DFT results

Task: estimate the HSE06+D3(BJ) result for tetragonal SeTa2 [No. 129].
Answer: mean atomic volume 17.3 Å^3/atom
Experiment gives it a volume of 18.67 Å³/atom (diffraction).

Task: estimate the LAK result for tetragonal iron digermanide [No. 140].
Answer: mean atomic volume 15.4 Å^3/atom

Task: estimate the GGA-PBEsol result for V8FeCoZn2 [I4/mmm].
Answer: mean atomic volume 12.6 Å^3/atom

Task: estimate the GGA-PBEsol result for tetragonal O10Sn3Sr4 [No. 139].
Answer: mean atomic volume 14.0 Å^3/atom

Q: What does PET-OMat-S (machine-learned potential) give for orthorhombic Al2NdNi [No. 63] (uniaxial strain ε = +2% along [001])?
A: The mean atomic volume is 19.2 Å^3/atom.

Q: What does GGA-PBEsol give for orthorhombic strontium molybdate(IV) [No. 74]?
A: The mean atomic volume is 12.3 Å^3/atom.

Q: What does HSE give for tetragonal MgPb4SSe4 [No. 87]?
A: The mean atomic volume is 27.2 Å^3/atom.

Task: estimate the rVV10 result for CH3SiNO [Pnma] (+1% biaxial strain in the (001) plane).
Answer: mean atomic volume 12.3 Å^3/atom

Task: estimate the EAM (force field) result for cubic Co4PtTi [No. 216] (biaxially strained by -1.5% in the (111) plane).
Answer: mean atomic volume 12.4 Å^3/atom

Q: What does DFT-LDA give for tetragonal NbNi2Ti3 [No. 123]?
A: The mean atomic volume is 13.8 Å^3/atom.

Q: What does HSE06+D3(BJ) give for monoclinic C10H6B2F4N4 [No. 12]?
A: The mean atomic volume is 10.6 Å^3/atom.
When C10H6B2F4N4 (C2/m) is measured, the volume is 10.73 Å³/atom (150 K, diffraction).

Task: estimate the r²SCAN result for monoclinic HfOZr2 [No. 5].
Answer: mean atomic volume 17.6 Å^3/atom

Q: What does PET-MAD-S 1.6+D3(BJ) (machine-learned potential) give for monoclinic IPbSbSe2 [No. 12] (4.5 GPa)?
A: The mean atomic volume is 29.0 Å^3/atom.

Task: estimate the SevenNet-0 (machine-learned potential) result for tetragonal Al4Co3 [No. 139] (biaxially strained by -0.75% in the (001) plane) (remark: doubtful: it relaxed to a cell whose proportions differ from the given one's by over 8%).
Answer: mean atomic volume 12.5 Å^3/atom

Q: What does BEEF-vdW give for monoclinic PtSe8Sn2Zr [No. 10] (4 GPa)?
A: The mean atomic volume is 24.0 Å^3/atom.

Q: What does PET-OMat-S (machine-learned potential) give for Mn2Fe3Al4 [P-3m1] (at 12 GPa)?
A: The mean atomic volume is 11.5 Å^3/atom.

Q: What does SOGGA give for rhombohedral Ir3Ru3V2 [No. 166]?
A: The mean atomic volume is 13.3 Å^3/atom.

Q: What does r²SCAN give for tetragonal Al8Ni3Rh3Ru2 [No. 123]?
A: The mean atomic volume is 12.7 Å^3/atom.

Q: What does GGA-PBEsol give for tetragonal Cu3La2Sn4Zn [No. 115] (biaxially strained by +0.75% in the (001) plane)?
A: The mean atomic volume is 21.4 Å^3/atom.

Task: estimate the r²SCAN result for monoclinic AuCuPd6 [No. 10].
Answer: mean atomic volume 14.9 Å^3/atom

Task: estimate the r2SCAN+D3(BJ) result for ramsdellite titanium dioxide (uniaxial strain ε = +1.2% along [001]).
Answer: mean atomic volume 11.2 Å^3/atom
Measurements on unstrained TiO2 (Pnma) find a volume of 11.43 Å³/atom (diffraction).

Task: estimate the EAM (force field) result for orthorhombic Fe4Ni3Pt2 [No. 44].
Answer: mean atomic volume 11.6 Å^3/atom

Task: estimate the vdW-DF-cx result for tetragonal magnesium orthogermanate [No. 139] (16 GPa).
Answer: mean atomic volume 9.8 Å^3/atom
As measured, Mg2GeO4 (Fd-3m) at ambient pressure has a volume of 10.01 Å³/atom (diffraction).

Task: estimate the MACE-MPA-0 (machine-learned potential) result for orthorhombic BiMgPb2Sb [No. 36].
Answer: mean atomic volume 32.8 Å^3/atom

Q: What does MACE-MPA-0 (machine-learned potential) give for cubic Co2Ni [No. 227]?
A: The mean atomic volume is 11.6 Å^3/atom.

Q: What does r²SCAN give for orthorhombic HfScTi5Y [No. 38]?
A: The mean atomic volume is 20.3 Å^3/atom.

Q: What does HSE give for orthorhombic Al2HfO6Pb [No. 38]?
A: The mean atomic volume is 11.1 Å^3/atom.

Task: estimate the SevenNet-0 (machine-learned potential) result for tetragonal Pt2SnZr [No. 131] (remark: doubtful: it relaxed to a cell whose proportions differ from the given one's by over 8%).
Answer: mean atomic volume 19.0 Å^3/atom

Task: estimate the GGA-PBEsol result for tetragonal MnPd8 [No. 139] (biaxially strained by -1% in the (110) plane).
Answer: mean atomic volume 14.3 Å^3/atom

Q: What does r2SCAN+SOC give for tetragonal PdRu8 [No. 139]?
A: The mean atomic volume is 13.7 Å^3/atom.

Q: What does PET-OMAD-S (machine-learned potential) give for monoclinic PdV5 [No. 12] (biaxially strained by -2.25% in the (001) plane)?
A: The mean atomic volume is 12.9 Å^3/atom.

Task: estimate the rVV10 result for monoclinic germanium tetrafluoride [No. 15] (biaxially strained by +3% in the (010) plane).
Answer: mean atomic volume 14.8 Å^3/atom
Experiment gives unstrained GeF4 (I-43m) a volume of 16.50 Å³/atom (diffraction).